First-principles data

SevenNet-l3i5 (machine-learned potential) run on Cs2AuF4 (cesium gold fluoride) in I4/mmm (remark: without LO-TO splitting) finished: top zone-centre optical mode = 322 1/cm
MACE-MPA-0 (machine-learned potential) run on Ba-Sr-Sn compound BaSrSn in Imm2 (remark: without LO-TO splitting) finished: top zone-centre optical mode = 107 1/cm
DFT-PBE run on Au3Ag2In2Sb3 (gold silver indium antimonide) in C2/m, on the lattice of Au3Ag2In2Bi3 finished: DOS near E_F (about ±0.2 eV) = 0.454 states/eV per atom
DFT-PBEsol run on Ni2Cu in I4/mmm finished: volume per atom = 11 A^3/atom
DFT-PBEsol run on Zr2N2S in P63/mmc finished: theoretical bandgap energy = 0.5 eV; vs experiment: Zr2N2S (P63/mmc): optical gap = 2.9 eV (film, nanostructure, 99 nm, ellipsometry)
MACE-MPA-0 (machine-learned potential) run on CdSiO3 in C2/m, -1.5% biaxial strain in the (100) plane finished: strain energy = 4.429 meV per atom, mean biaxial stress (tension positive) = -3.728 GPa
DFT-PBEsol run on Hg-Ag compound HgAg3 in Pm-3m, on the lattice of HgTi3 finished: DOS near E_F (about ±0.2 eV) = 0.247 states/eV per atom, Fermi velocity averaged over the Fermi surface = 13.33 10⁵ m/s
HSE06@PBE run on AlB7N8 in Cmm2, -3% uniaxial strain along [001] finished: theoretical bandgap energy = 5.3 eV
PET-OMat-S (machine-learned potential) run on InAgSe in Pmmm, at 15 GPa finished: volume per atom = 22 A^3/atom
MACE-MPA-0+D3(BJ) (machine-learned potential) run on MgCdZn3S5 (magnesium cadmium zinc sulfide) in R3m finished: Hill shear modulus = 22.81 GPa, modulus of elasticity (Hill average) = 61.68 GPa, elastic tensor component C11 = 107.8 GPa, elastic tensor component C12 = 51.62 GPa, elastic tensor component C13 = 45.36 GPa, elastic tensor component C33 = 125.5 GPa
PET-OMat-S (machine-learned potential) run on Na4CrPtF12 (sodium chromium platinum fluoride) in R-3m (remark: without LO-TO splitting) finished: top zone-centre optical mode = 668 1/cm
PBEsol+D3(BJ) run on Ga5InP3As3 in Cm finished: electron band mass = 0.08 m0
optB88-vdW run on Al7As4Sb3 in R3m, -0.5% biaxial strain in the (0001) plane finished: m_h* (harmonic average over directions) = 0.253 m0
DFT-PBEsol run on Cr-Mo-Ni compound CrMoNi6 in Pmm2 finished: DOS near E_F (about ±0.2 eV) = 1.066 states/eV per atom, spin polarization near the Fermi level = 23.96 %, maximum site-projected spin moment = 1.516 Bohr magnetons
DFT-PBE run on Ag3Sb (silver antimonide) in Pmmn, +2% biaxial strain in the (010) plane finished: theoretical bandgap energy = 0.0 eV; vs experiment: unstrained Ag3Sb (phase not stated): band gap = 0 eV (metallic, no gap)
MS2 run on Co-Cu compound CoCu4 in R-3m finished: net magnetic moment μ = 0.4 μB per atom
PET-OMAD-S (machine-learned potential) run on VPt2Si3 (vanadium platinum silicide) in Pmc21 finished: formation enthalpy = -0.7 eV/atom
DFT (LDA) run on Al3InB4N8 in Pmm2 (remark: doubtful) finished: m_h* (harmonic average over directions) = 0.814 m0
PET-MAD-S 1.6 (machine-learned potential) run on Zn3HgS2Te2 in P3m1, -2% biaxial strain in the (0001) plane finished: strain energy = 6.889 meV per atom, mean biaxial stress (tension positive) = -2.200 GPa
DFT-PBEsol run on HfV3Se8 in P1 finished: DOS near E_F (about ±0.4 eV) = 0.508 states/eV per atom, spin polarization near the Fermi level = 75.20 %, maximum site-projected spin moment = 1.241 Bohr magnetons
MACE-MPA-0 (machine-learned potential) run on ordered Hf0.4Zr0.6S2 in I4/mmm finished: formation enthalpy = -1.3 eV/atom
MACE-MPA-0 (machine-learned potential) run on NiPdGeSi in Pmn21, -3% biaxial strain in the (001) plane finished: strain energy = 16.37 meV per atom, mean biaxial stress (tension positive) = -6.330 GPa
PBE+D3(BJ) run on SnBaNCl in R3m finished: volume per atom = 25 A^3/atom
DFT (LDA) run on Ca3MnReSe7 (calcium manganese rhenium selenide) in I4mm finished: DOS near E_F (about ±0.4 eV) = 0.552 states/eV per atom, spin polarization near the Fermi level = -5.52 %, maximum site-projected spin moment = 3.267 Bohr magnetons